DFT results

Task: estimate the GGA-PBEsol result for PtAuAg10 (space group Cm) (+1.6% uniaxial strain along [010]).
Answer: electronic density of states near the Fermi level (within about 0.4 eV) 0.296 states/eV per atom, energy difference ΔE with respect to the unstrained lattice 2.122 meV atom⁻¹ and applied uniaxial stress (σ > 0 for tension) 2.380 GPa

Q: What does TASK give for La4BiAs2Te (space group Imma)?
A: The electronic density of states near the Fermi level (within about 0.4 eV) is 0.297 states/eV per atom.

Task: estimate the rev-vdW-DF2 result for trigonal VMo₄S₄Se₆ (space group P3m1) (on the lattice of VSn4S4Se6).
Answer: electronic density of states near the Fermi level (within about 0.4 eV) 0.970 states/eV per atom, DOS spin polarization near EF 31.88 % and largest atomic spin magnetic moment 1.706 μB

Task: estimate the rev-vdW-DF2 result for trigonal MoReS₄ (space group P-3m1) (at 0.5 GPa).
Answer: electronic density of states near the Fermi level (within about 0.4 eV) 0.557 states/eV per atom

Q: What does v2-sregTM give for hexagonal YRu₃AlSn (space group P6₃/mmc) (+3.6% biaxial strain in the (0001) plane)?
A: The electronic density of states near the Fermi level (within about 0.4 eV) is 1.117 states/eV per atom.

Q: What does r²SCAN give for NaIn3 (space group Pm-3m)?
A: The electronic density of states near the Fermi level (within about 0.4 eV) is 0.409 states/eV per atom, the Voigt–Reuss–Hill shear modulus is 17.46 GPa, the isotropic Young's modulus in the Voigt–Reuss–Hill (VRH) scheme is 44.86 GPa, the C11 is 54.83 GPa, the C12 is 24.78 GPa and the C44 is 19.29 GPa.

Task: estimate the GGA-PBEsol result for rhombohedral Ni₃GaVSe₈ (space group R3m).
Answer: electronic density of states near the Fermi level (within about 0.4 eV) 0.527 states/eV per atom

Task: estimate the GGA-PBEsol result for CaCrNiAs2 (space group I-4m2) (spins parallel).
Answer: electronic density of states near the Fermi level (within about 0.4 eV) 0.607 states/eV per atom, DOS spin polarization near EF 18.32 % and largest atomic spin magnetic moment 1.955 μB

Q: What does r²SCAN give for trigonal TiNbMn₄ (space group P-3m1)?
A: The electronic density of states near the Fermi level (within about 0.4 eV) is 1.282 states/eV per atom.

Task: estimate the DFT-LDA result for hexagonal MnB₂ (space group P6/mmm) (+2.4% uniaxial strain along [0001]).
Answer: electronic density of states near the Fermi level (within about 0.4 eV) 0.318 states/eV per atom, largest atomic spin magnetic moment 1.971 μB, magnetocrystalline anisotropy K per atom (K > 0 for an easy axis) -0.031 meV atom⁻¹, magnetocrystalline anisotropy energy density (positive for an easy axis) -0.692 MJ/m³, element-resolved orbital moment for the most magnetic element 0.005 μB and energy difference ΔE with respect to the unstrained lattice 3.709 meV atom⁻¹
In experiments on unstrained MnB2 (P6/mmm), the ordered moment is 2.6 μB (powder, for Mn, neutron diffraction).

Task: estimate the optB88-vdW result for trigonal Ga₄N₂PAs (space group P3m1) (P3m1 order with 10% unlike pairs).
Answer: electronic density of states near the Fermi level (within about 0.4 eV) 0.072 states/eV per atom

Task: estimate the r²SCAN result for tetragonal MgHfRh₄Zn₂ (space group P4/mmm) (P4/mmm order with 33% unlike pairs).
Answer: electronic density of states near the Fermi level (within about 0.4 eV) 0.331 states/eV per atom and energy relative to the P4/mmm ordering with 100% unlike pairs 3.758 meV atom⁻¹

Q: What does GGA-PBEsol give for Pt2SbN3 (space group P21)?
A: The electronic density of states near the Fermi level (within about 0.4 eV) is 0.246 states/eV per atom.

Task: estimate the GGA-PBEsol result for orthorhombic Ti₄PtNiAl₆ (space group Imm2) (+0.5% biaxial strain in the (001) plane).
Answer: electronic density of states near the Fermi level (within about 0.4 eV) 0.714 states/eV per atom, energy difference ΔE with respect to the unstrained lattice 0.561 meV atom⁻¹ and mean in-plane normal stress in the tension-positive convention 1.109 GPa

Task: estimate the GGA-PBEsol result for beta-tungsten oxide (W₁₀O₂₉) (+2.4% shear strain between [001] and [010]).
Answer: electronic density of states near the Fermi level (within about 0.4 eV) 0.117 states/eV per atom and shear stress σs 1.445 GPa

Q: What does GGA-PBEsol give for MgRh4Al3 (space group I41/amd)?
A: The electronic density of states near the Fermi level (within about 0.4 eV) is 0.193 states/eV per atom and the ΔE vs. P4/mmm order is -0.717 meV atom⁻¹.

Q: What does GGA-PBEsol give for orthorhombic Ti₅NbNi₆ (space group Immm)?
A: The electronic density of states near the Fermi level (within about 0.4 eV) is 0.977 states/eV per atom, the Voigt–Reuss–Hill shear modulus is 45.40 GPa, the isotropic Young's modulus in the Voigt–Reuss–Hill (VRH) scheme is 125.6 GPa, the Poisson's ratio from the Hill-averaged bulk and shear moduli is 0.383, the polycrystalline longitudinal elastic wave velocity vl is 5.773 km/s and the transverse acoustic velocity vT in polycrystalline form is 2.510 km/s.

Q: What does r²SCAN give for α-Sc?
A: The electronic density of states near the Fermi level (within about 0.4 eV) is 1.688 states/eV per atom.

Task: estimate the rMS-RPBEl result for Ti12HfIn3 (space group Imm2).
Answer: electronic density of states near the Fermi level (within about 0.4 eV) 1.162 states/eV per atom

Q: What does vdW-DF2 give for monoclinic Ge₅Si₄C₃ (space group Pm)?
A: The electronic density of states near the Fermi level (within about 0.4 eV) is 0.065 states/eV per atom.

Task: estimate the WC result for rhombohedral LaLuP₂ (space group R-3m).
Answer: electronic density of states near the Fermi level (within about 0.4 eV) 0.149 states/eV per atom

Task: estimate the GGA-PBEsol result for tetragonal Ti₄Pd₄Cu₄Ga₂AlIn (space group I-42m).
Answer: electronic density of states near the Fermi level (within about 0.4 eV) 0.483 states/eV per atom

Q: What does SG4 give for Zr4SnSe6Te4 (space group P3m1)?
A: The electronic density of states near the Fermi level (within about 0.4 eV) is 0.261 states/eV per atom.

Q: What does HSE give for orthorhombic TaCu₆Al₅ (space group Cmmm) (+1.6% biaxial strain in the (001) plane)?
A: The electronic density of states near the Fermi level (within about 0.4 eV) is 0.311 states/eV per atom, the energy difference ΔE with respect to the unstrained lattice is 2.543 meV atom⁻¹ and the mean in-plane normal stress in the tension-positive convention is 1.436 GPa.